Calculated properties

Rb3La3PuSe8 (R-3m) by r2SCAN+rVV10 → La quadrupolar coupling constant C$_Q$ (absolute value) 30.3 MHz, max. NQR freq. (La) 6.45 MHz
CsRb2AlSb2 (Ibam) by r2SCAN+rVV10 → Rb quadrupolar coupling constant C$_Q$ (absolute value) 19.1 MHz, max. NQR freq. (Rb) 10.2 MHz, EFG tensor eigenvalue V$_{zz}$ for Al 0.21 ×10²¹ V/m², Al-site field-gradient asymmetry parameter 0.65, Al quadrupolar coupling constant C$_Q$ (absolute value) 0.744 MHz, max. NQR freq. (Al) 0.209 MHz
tetragonal CeNbO$_4$ by r2SCAN+U shifted to the HSE06 gap → long-wavelength refractive index 2.04, electronic contribution to the dielectric constant 4.17, refractive index at 589 nm 2.08, static electronic birefringence 0.053, birefringence value (Δn) at λ = 589 nm 0.055, ν$_d$ 35; vs experimental value: CeNbO4 (C2/c): electronic permittivity 4.38 (polycrystal, oscillator fit to infrared reflectivity)
K2TlUBr6 (C2/m) by r2SCAN+U → net magnetization 0.30 μB per atom
Na3Eu(CO3)3 (Ama2) by r²SCAN → enthalpy of formation -2.05 eV per atom
Y$_4$Mg$_3$Ni (No. 123) by r²SCAN → bulk modulus (K) 48.3 GPa
Ca$_3$PbH$_2$ (No. 63) by r²SCAN → computed minimum direct band gap 0.37 eV, computed band gap in the presence of spin-orbit coupling 0.15 eV
LaPtTl (No. 189) by r²SCAN → number of electrons in occupied 6s states per Tl atom 1.3, centre of gravity of the occupied Tl 6s states with respect to the Fermi energy -6.78 eV, number of electrons in occupied 6p states per Tl atom 1.9, centre of gravity of the occupied Tl 6p states with respect to the Fermi energy -2.36 eV